Simulation summary

[DFT (PBEsol)] trigonal Cu2HfP2 (P-3m1), neutral vacant hafnium site (VHf), 30-atom simulation cell, with respect to the elemental phases: energy of formation = 4.25 eV
[DFT (PBE)] monoclinic ordered In0.5Ga0.5N (Cm), silicon dopant on a gallium site (SiGa) (site 2 of 3), site fraction 1/9 (remark: doubtful: it includes the strain energy of another functional's geometry): energy of substitution = -0.69 eV
[HSEsol] MgZn3O4 (P3m1): calculated widest band gap in the vicinity of the Fermi level = 2.766 eV, calculated HOMO-LUMO gap = 2.766 eV; vs experiment: Mg0.25Zn0.75O (alloy, wurtzite, P63mc): band gap 3.8 eV (film, 300 K, optical absorption)
[DFT (PBE)] monoclinic LiPS3 (C2/m), (110) surface, thickness t = 11.3 Å: mean nearest-neighbour (NN) spacing = 2.127 angstrom, height difference between the highest and lowest nuclei in the film = 9.715 angstrom, shortest interatomic distance d_min = 1.969 angstrom
[vdW-DF-cx] tetragonal ordered Ga0.2Al0.8P (I-4), silicon dopant on a phosphorus site (SiP) (next to 4 Al), site fraction 1/15: calculated widest band gap in the vicinity of the Fermi level = 1.240 eV, calculated HOMO-LUMO gap = 0.000 eV
[DFT (PBE)] fluorite-type CoSi2 (Fm-3m), neutral Co-on-Si antisite, 48-atom cell: electronic DOS in a window of about ±0.4 eV centered on the Fermi energy = 0.432 states/eV per atom, DOS spin polarization near EF = -2.29 %, total spin moment ms of the cell = 1.605 μB, max. atomic spin moment ms = 1.136 μB
[HSE06@PBE] trigonal SnPt2S6 (P-31m): calculated band gap = 1.92 eV
[DFT (PBE)] tetragonal LiPbN (P4_2/mmc): bulk elastic modulus = 59 GPa